DFT results

crystal & symmetry & system & theory & remark & result & expt. \\
\hline
tetragonal Sr2HfRuO6 & I4/m, tetragonal & - & DFT (r2SCAN) & - & volume per atom 12.9 A^3/atom & - \\
trigonal Zn$_2$HgSeTe$_2$ & P3m1, No. 156 & - & rSCAN & doubtful: it includes the strain energy of another functional's geometry & enthalpy of formation -0.44 eV atom⁻¹ & - \\
tetragonal Sn$_2$ZrTiO$_6$ & P4mm, No. 99 & - & MACE-MPA-0 (machine-learned potential) & doubtful: it relaxed to a cell whose proportions differ from the given one's by over 8% & volume per atom 15.0 A^3/atom & - \\
orthorhombic PbSiGe$_2$ & Pmm2, No. 25 & +3% uniaxial strain along [100] & DFT (PBE) & doubtful & N(E) within ~0.2 eV of E$_F$ 0.103 states/eV per atom & - \\
rhombohedral ordered RuGe$_{0.25}$Si$_{0.75}$ & R3, No. 146 & - & DFT (r2SCAN) & doubtful: the gap is so narrow that the bands may be inverted & CBM effective mass 1.16 m_e & - \\
Ti2TaMoSi4 & Pmm2 & -0.75% biaxial strain in the (001) plane & DFT (PBEsol) & - & N(E) within ~0.2 eV of E$_F$ 0.445 states/eV per atom; strain energy 1.327 meV/atom; average in-plane stress (σ$_{xx}$ + σ$_{yy}$)/2 (tensile > 0) -2.036 GPa & - \\
wurtzite BP & P63mc & - & DFT (LDA) & - & computed E$_g$^dir 2.724 eV & BP (F-43m): smallest direct gap 4.25 eV (film, photo- and electroreflectance) \\
Sr2CoWS6 & Fm-3m & at 8 GPa & DFT (PBE) & - & lattice parameter a 9.128 Å; D$_{calc}$ 5.330 g/cc; average nearest-neighbour interatomic distance 2.441 Å & - \\
trigonal CaMn$_2$Te$_3$ & P$\bar{3}$m1, No. 164 & - & PBE+D2 & not the ground state; doubtful: it includes the strain energy of another functional's geometry & enthalpy of formation -0.56 eV atom⁻¹ & - \\
ordered Ba0.5Sr0.5HfO3 & Pm, monoclinic & on the lattice of BaSrTi2O6 & DFT (PBEsol) & - & average nearest-neighbour interatomic distance 2.116 Å; average of the 6 shortest interatomic distances from the Hf site 1.977 Å & - \\
trigonal Cd$_3$Zn$_3$S$_5$Se & P3m1, No. 156 & - & DFT (PBEsol) & - & Debye temperature from elastic constants 258.0 K & - \\
anatase-type ZrO$_2$ & I4$_1$/amd, No. 141 & -2.25% uniaxial strain along [001], other dimensions held & GLLB-SC & - & computed E$_g$^dir 7.245 eV & unstrained ZrO2 (monoclinic, P21/c): smallest direct gap 5.3 eV (electron energy loss spectroscopy) \\
orthorhombic Sc$_3$RuIr$_2$P$_3$ & Amm2, No. 38 & +2% biaxial strain in the (010) plane & DFT (LDA) & - & N(E) within ~0.2 eV of E$_F$ 0.515 states/eV per atom; strain energy 13.46 meV/atom; average in-plane stress (σ$_{xx}$ + σ$_{yy}$)/2 (tensile > 0) 7.188 GPa & - \\
trigonal ScCu$_2$GaO$_4$ & P$\bar{3}$m1, No. 164 & - & DFT (LDA) & - & CBM effective mass 0.46 m_e & - \\
tetragonal CoPtNi$_6$ & P4/mmm, No. 123 & - & DFT (r2SCAN) & - & computed bandgap energy 0.00 eV & - \\
FePtNi6 & P4/mmm & +3% uniaxial strain along [110], other dimensions held & DFT (PBE) & - & total magnetic moment per atom 0.87 μ_B/atom & - \\
rhombohedral BaAl$_2$HfO$_6$ & R32, No. 155 & - & optB86b-vdW & - & computed bandgap energy 3.10 eV & - \\
hexagonal YSeH & P$\bar{6}$m2, No. 187 & - & DFT (PBEsol) & without LO-TO splitting & maximum zone-center phonon frequency (no LO-TO splitting) 1117 cm⁻¹ & - \\
PdAg & Pm & - & DFT (PBEsol) & - & volume per atom 15.5 A^3/atom & - \\
orthorhombic AgFeF$_4$ & Cmmm, No. 65 & -1% uniaxial strain along [100] & PBE+U & - & total magnetic moment per atom 0.00 μ_B/atom & - \\
Al5InN6 & P31m & +1.5% biaxial strain in the (0001) plane & PET-OMAD-S (machine-learned potential) & - & volume per atom 11.4 A^3/atom & - \\
orthorhombic BaSrHfTiO$_6$ & Pmmm, No. 47 & -2% biaxial strain in the (100) plane & DFT (r2SCAN) & doubtful & directionally averaged hole effective mass (harmonic mean) 1.253 m_e & - \\
Pd2SeTe & P-6m2 & -1% biaxial strain in the (11-20) plane & PET-OMAD-S (machine-learned potential) & - & strain energy 1.192 meV/atom; average in-plane stress (σ$_{xx}$ + σ$_{yy}$)/2 (tensile > 0) -0.984 GPa & - \\
monoclinic ordered Hg$_{0.25}$Zn$_{0.75}$S & Cm, No. 8 & - & DFT (PBEsol) & - & CBM effective mass 0.13 m_e & - \\